Benchmark for K3V5O14 (P31m)

Volume: calculated: r2SCAN 14.89 Å³/atom; r²SCANh 14.82 Å³/atom; r²SCAN+rVV10 14.33 Å³/atom; r²SCAN+U 14.9 Å³/atom | measured: 14.72 Å³/atom (100 K, diffraction)
Lattice constant c: calculated: r2SCAN 5.063 Å | measured: 4.943 Å (100 K, diffraction); 4.991 Å
Lattice constant a: calculated: r2SCAN 8.645 Å | measured: 8.697 Å (100 K, diffraction); 8.68 Å